Crystal & Space group & Case & Functional & Remark & Result & experiment \\
\hline
Hf$_2$TiSi$_2$(2 0 1) surface & P4/mbm, No. 127 & - & r2SCAN & - & r2SCAN E$_{ads}$(H$_2$O, molecular) -0.92 eV & - \\
Ba$_8$AgTa$_7$O$_{16}$N$_8$ & P4mm, No. 99 & - & r2SCAN & - & volume per atom 14 Å3/atom & - \\
tetragonal Cu$_3$SnS$_4$ & - & - & HSE06 & - & formation energy per atom -0.4 eV/atom & - \\
Zr$_5$Ge$_4$ & Pnma, No. 62 & - & r2SCAN & - & lowest formation energy of an A$_B$ + B$_A$ antisite defect pair 4.25 eV & - \\
V2Mo2O11 & C2/c & - & r2SCAN+U & - & calculated direct band gap 2.50 eV & - \\
Y$_3$In & P6$_3$/mmc, No. 194 & - & r2SCAN & - & formation energy per atom -0.4 eV/atom & - \\
Lu$_{12}$Sb$_3$AsO$_{28}$ & C2/m, No. 12 & - & r2SCANh & - & magnetization M 0.0 Bohr magnetons per atom & - \\
ordered MoTe$_{0.5}$Se$_{1.5}$(0001) surface & P3m1, No. 156 & - & band alignment (HSE06, as a correction to r2SCAN+rVV10) & edges about 0.4 eV deeper on a face of like energy & energy difference E$_C$ − E(H⁺/H₂) at pH 7 (HSE06, vacuum scale) 0.21 eV; E(O₂/H₂O) − E$_V$ (HSE06, pH 7) -0.51 eV; lower of the HER and OER driving forces at pH 7 for the most stable facet (HSE06) -0.51 eV & - \\
Mo$_3$C$_2$ & R$\bar{3}$c, No. 167 & temperature: 1600 & PET-MAD, by classical dynamics at 300 K & - & linear CTE at room temperature (MD, universal potential) 8.1 ppm/°C & - \\
Sr$_7$Mo$_4$O$_{19}$ & C2/m, No. 12 & - & the study of doping limits (r2SCAN, against HSE06's band edges) & - & n-type Fermi-level limit below E$_C$ -0.60 eV & - \\
Sm8RhPd7Sb16 & I-4m2 & - & r2SCAN & - & bulk modulus K 74 GPa & - \\
NaGdS$_2$ & R$\bar{3}$m, No. 166 & - & r2SCAN & - & calculated energy gap 2.7 eV & NaGdS2 (R-3m): band gap 3.76 eV (doped, band edge in photoluminescence excitation) \\
NaCaAlF$_6$ & P$\bar{3}$1c, No. 163 & - & HSE06 & - & calculated direct band gap 9.61 eV & - \\
Cd$_2$ZnS$_3$ & Imm2, No. 44 & - & HSE06+D3 & - & magnetization M 0.0 Bohr magnetons per atom & - \\
Mg$_3$In & P6$_3$/mmc, No. 194 & - & r2SCAN+rVV10 & - & magnetization M 0.0 Bohr magnetons per atom & - \\
W6Fe6C & Fd-3m & - & r2SCAN & - & shear modulus 134 GPa; Young's modulus (Y) 345 GPa & - \\
Ag$_2$GaBSe$_4$ & I$\bar{4}$, No. 82 & - & r2SCAN & - & formation energy per atom -0.3 eV/atom & - \\
Y$_3$Pt$_2$ & R$\bar{3}$, No. 148 & - & r2SCAN+rVV10 & - & formation energy per atom -1.1 eV/atom & - \\
HfTa$_3$C$_4$(1 0 0) surface & Pm$\bar{3}$m, No. 221 & - & RPBE & on the HfTaC2 side of (100), O next to Hf, H to C and Hf & activation barrier E$_a$ for dissociating gaseous H$_2$O on the surface, calculated with the RPBE functional 0.14 eV; ΔE‡(H$_2$O* dissociation, RPBE) 0.54 eV; DFT-RPBE transition state energy for dissociative chemisorption of H$_2$O 0.14 eV & - \\
Ti$_2$NbSn & Fm$\bar{3}$m, No. 225 & - & r2SCAN & the magnetic order is undecided & maximum on-site magnetic moment 0.43 μ_B; magnetisation μ$_{0M}$ 0.00 T; Fermi-level spin polarization magnitude 0.00 %; energy of the lowest non-ferromagnetic order relative to the ferromagnetic state -1 meV per magnetic atom & - \\
CaAs$_2$P & P$\bar{1}$, No. 2 & - & r2SCAN+rVV10 & - & formation energy per atom -0.7 eV/atom & - \\
Zn11Pb & I41/amd & - & r2SCAN & - & magnetization M 0.0 Bohr magnetons per atom & - \\
orthorhombic perovskite HoGaO$_3$ & - & - & r2SCAN+U (on a learned potential's structures, which DFT didn't relax again where its forces were small, with any size correction from that potential's own relaxations) & - & 3D percolation barrier for vacancy-mediated O migration 0.81 eV & - \\
(001)-oriented NdCo2Ge2 surface & I4/mmm & - & RPBE & on the Nd side of (001), with the saddle 0.42 eV below the gas & activation barrier E$_a$ for dissociating gaseous CO$_2$ on the surface, calculated with the RPBE functional 0.00 eV & - \\
plattnerite (PbO$_2$) & - & (1 1 0) surface plane & r2SCAN+U+rVV10 & - & ionization potential (IP) 7.8 eV & - \\
K$_2$NaBP$_2$(3 1 $\bar{2}$) surface & C2/m, No. 12 & - & r2SCAN & - & specific surface energy 0.3 J m⁻² & - \\
ordered Zr$_{0.75}$Ti$_{0.25}$O$_2$ & I$\bar{4}$2m, No. 121 & - & r2SCAN & - & magnetization M 0.0 Bohr magnetons per atom & - \\
Hg$_2$NpO$_4$ & P$\bar{1}$, No. 2 & - & r2SCAN+rVV10 & - & volume per atom 16 Å3/atom & - \\
La$_2$Pd$_4$Al$_3$ & C2/m, No. 12 & - & r2SCAN & - & magnetization M 0.0 Bohr magnetons per atom & - \\
BaCaCu & Cmcm & - & r2SCAN+rVV10 & the magnetic order is undecided & magnetization M 0.0 Bohr magnetons per atom & - \\
Sc2InN & P63/mmc & no spin & r2SCAN & - & crystal density 5.28 g cm⁻³; cohesive energy per atom 5.06 eV/atom; DOS at E$_F$ 0.811 per eV per atom & - \\
RbK2SmV2O8 & P-3m1 & - & HSE06 & 4f levels left out & calculated energy gap 5.0 eV & - \\